DFT results

AgNaO (#123) | SevenNet-0 (machine-learned potential) | Debye temperature (elastic): 301.4 K
Li4CaN2 (#141), (001) in-plane biaxial strain of -2.4% | DFT-PBEsol | atomic volume: 12 Å³ per atom
Ga4TeSeS2, sheet | B3LYP+D3(BJ)-ATM (remark: doubtful) | ionization energy: 6.0 eV
Mn2ZnTe3 (#164), -1.5% strain along the [0001] axis, no transverse cell relaxation | DFT-r2SCAN | net spin moment: 1.5 μB per atom
ordered Si0.5Ge2.5N4 (#6), (001) in-plane biaxial strain of +3% | DFT-PBEsol | calculated Eg (direct): 1.741 eV
NaLiTaNbO6 (#146), (0001) plane strained biaxially by +1.5%, remaining dimensions unchanged | HSE06@PBE | calculated electronic band gap: 5.0 eV
TaWS4 (#187) | PBE+D3(BJ) | frequency of the lowest Γ-point optical mode (negative values denote imaginary frequencies): 25.50 cm⁻¹
orthorhombic strontium stannate (#62) | PBE+D3(BJ) | calculated electronic band gap: 2.0 eV; vs observed: band gap 4.27 eV (orthorhombic perovskite, indirect)
ordered W0.75Mo0.25Se2 (#187) | HSEsol | calculated Eg (direct): 1.664 eV
B1 ferrous oxide, [111] axis strained uniaxially by +1.5% | DFT-PBEsol | atomic volume: 10 Å³ per atom; vs observed: unstrained FeO (Fm-3m): volume 10.12 Å³/atom (298 K, diffraction)
ordered GeS0.5Se0.5 (#31), (010) in-plane biaxial strain of -1.2% | TASK (remark: doubtful) | harmonic average of the effective mass of holes over crystal directions: 0.254 m_e
ZrNbCN (#99), (001) plane strained biaxially by +3%, remaining dimensions unchanged | DFT-PBE | average distance from each atom to its closest neighbor: 2.250 angstrom | shortest N–neighbor distance in the first coordination shell: 2.235 angstrom | longest N bond length in the first coordination shell: 2.346 angstrom
K2CoI4 (#11) | DFT-PBEsol (remark: doubtful) | harmonic average of the effective mass of holes over crystal directions: 2.875 m_e
ordered GaP0.5Sb0.5 (#115) | PET-OMat-S (machine-learned potential) | formation energy: -0.2 eV per atom
AlGaMgO4 (#160) | MACE-MPA-0 (machine-learned potential) | atomic volume: 11 Å³ per atom
YIn2AlO6 (R3), -0.8% uniaxial strain along [0001] | HSE06@PBE | calculated Eg (direct): 3.987 eV
ordered Si0.25Ge0.75O2 (#71), (001) plane strained biaxially by -3%, remaining dimensions unchanged | DFT (LDA) | harmonic average of the effective mass of holes over crystal directions: 1.212 m_e | strain-induced change in total energy: 46.01 meV atom⁻¹ | average in-plane stress (σxx + σyy)/2 (tensile > 0): -29.12 GPa
FePd3 (#221), constrained to the FeCo3 lattice | DFT-r2SCAN (remark: without LO-TO splitting) | maximum zone-center phonon frequency (no LO-TO splitting): 381 cm⁻¹
CoPt (R-3m), at 4 GPa | WC | net spin moment: 1.0 μB per atom; vs observed: CoPt (P4/mmm) at ambient pressure: net moment 1.2 μB/atom
HfWCSi (#160), (0001) in-plane biaxial strain of -1.6% | DFT-r2SCAN | electronic density of states near the Fermi level (within about 0.2 eV): 0.369 states/eV per atom | average electron speed at the Fermi level: 3.904 10⁵ m/s | strain-induced change in total energy: 5.791 meV atom⁻¹ | average in-plane stress (σxx + σyy)/2 (tensile > 0): -3.851 GPa
LaN3O6 (#160), (0001) in-plane biaxial strain of -2.4% | MACE-MPA-0 (machine-learned potential) (remark: doubtful: it relaxed to a cell whose proportions differ from the given one's by over 8%) | atomic volume: 14 Å³ per atom
Pt3SSe5 (#146), (0001) in-plane biaxial strain of +3% | PBE+D3(BJ) | out-of-plane strain ε⊥ for the (0001) orientation: -3.924 %
ZrPt2Se6 (#164) | GFN1-xTB (tight binding) (remark: doubtful: it relaxed to a cell whose proportions differ from the given one's by over 8%) | electronic density of states near the Fermi level (within about 0.2 eV): 0.392 states/eV per atom
TiVO4 (#119), at 8 gigapascals | DFT-PBEsol | volume strain εV: -4.857 %